First-principles data

Formula & Space group & System & Functional & Remark & Result & experimental value \\
\hline
In₆PAs₅ & No. 6 & shear strain of +1.5% between the [001] and [100] directions & DFT-r2SCAN & - & average nearest-neighbor distance 2.616 angstrom; smallest first-neighbour distance of arsenic 2.634 angstrom; largest As–ligand distance in the first coordination shell 2.661 angstrom & - \\
Mo₃Re₇ & No. 156 & pressure: 2.5 GPa & SevenNet-l3i5 (machine-learned potential) & - & volume 15.4 Å^3/atom & - \\
tetragonal SRO & No. 140 & +1.5% (001) biaxial strain & DFT-PBEsol & - & lattice parameter along the a axis 5.571 angstrom; c-axis lattice parameter 7.805 angstrom; density 6.490 g/cm^3; average nearest-neighbor distance 2.089 angstrom; smallest first-neighbour distance of ruthenium 1.951 angstrom; largest Ru–ligand distance in the first coordination shell 1.998 angstrom & unstrained SrRuO3 (orthorhombic, Pnma): density 6.484 g/cm³ \\
Fe2CoPd & P4/mmm & - & DFT-PBEsol & - & net spin moment 1.84 μB/atom & - \\
CsRbPb₂I₆ & No. 123 & - & DFT-PBEsol & - & reciprocal of the direction-averaged inverse hole effective mass 0.116 mₑ & - \\
cadmium chloride (CdCl₂) & No. 166 & - & DFT (LDA) & - & E_f -1.27 eV/atom & formation enthalpy -92.149 kcal/mol, or -1.332 eV/atom (298 K) \\
LiInPCl & R3m & at 2 GPa & PBE+D3(BJ) & - & volume 20.3 Å^3/atom & - \\
MoSTe & No. 160 & - & HSE06@PBE & - & computed band gap 0.75 eV & - \\
VSnS4 & Cmmm & at 0.5 GPa & AM05 & - & volume 20.5 Å^3/atom & - \\
sphalerite zinc telluride & - & +2.4% (001) biaxial strain & DFT-PBE & - & density 5.316 g/cm^3; average nearest-neighbor distance 2.697 angstrom; smallest first-neighbour distance of tellurium 2.697 angstrom; largest Te–ligand distance in the first coordination shell 2.697 angstrom; out-of-plane strain ε_⊥ for the (001) orientation -2.598 % & unstrained ZnTe (zincblende, F-43m): density 5.639 g/cm³ \\
epsilon-indium monoselenide & - & - & PBE+D3(BJ) & - & E_f -0.48 eV/atom & InSe (phase not stated): formation enthalpy -118 kJ/mol (298.15 K) \\
Al₃V₂As₃ & No. 155 & spins antiparallel between neighbouring (101̄1) planes & DFT-PBEsol & - & density 5.556 g/cm^3; average nearest-neighbor distance 2.534 angstrom & - \\
WPt & Pmma & -3% biaxial strain in the (100) plane & EAM (force field) & - & volume 16.2 Å^3/atom & - \\
MgAg₂ & No. 71 & uniaxial [001] strain of -2.25% & EAM (force field) & doubtful: it relaxed to a cell whose proportions differ from the given one's by over 8% & lowest ω_opt(Γ) (< 0 if imaginary) 77.52 1/cm & - \\
NbW₃CN₃ & No. 8 & +1.5% (001) biaxial strain & DFT-PBE & - & average DOS within approximately ±0.2 eV of the Fermi level 0.377 states/eV per atom; strain energy 10.96 meV/atom; mean in-plane stress σ_∥ (positive = tensile) 11.54 GPa & - \\
Al4P3As & Amm2 & +1% biaxial strain in the (001) plane & GW (G0W0 from PBE) & - & computed lowest direct band-gap energy E_dir 2.084 eV & - \\
Cu2GaAlO4 & P2/m & - & DFT-PBE & doubtful & reciprocal of the direction-averaged inverse hole effective mass 1.164 mₑ & - \\
cotunnite-type SnCl2 & Pnma & - & AM05 & - & volume 26.1 Å^3/atom & volume 26.49 Å³/atom (diffraction) \\
PtNiGeSi & No. 31 & - & DFT-PBEsol & - & volume 14.1 Å^3/atom & - \\
CaZn₃O₄ & No. 160 & uniaxial [112̄0] strain of -3.6% & HSE06+D4 & - & computed band gap 2.67 eV & - \\
LiNbO3 & C2/m & - & DFT-r2SCAN & - & volume 12.1 Å^3/atom & LiNbO3 (R3c): volume 10.62 Å³/atom (300 K, diffraction) \\
VSnSe4 & - & sheet & PBE+rVV10L & - & average DOS within approximately ±0.2 eV of the Fermi level 0.496 states/eV per atom; DOS spin polarization near E_F 65.99 %; highest spin moment of any atom 1.071 Bohr magnetons & - \\
tungsten mononitride (WN) & No. 194 & - & DFT (LDA) & - & E_f -0.61 eV/atom & WN (δ, WC-type, P-6m2): formation enthalpy -24.5 kJ/mol, or -0.127 eV/atom (298 K) \\
alpha-quartz BeF2 & P3121 & -0.75% biaxial strain in the (0001) plane & HSE06@PBE & - & computed band gap 10.74 eV & - \\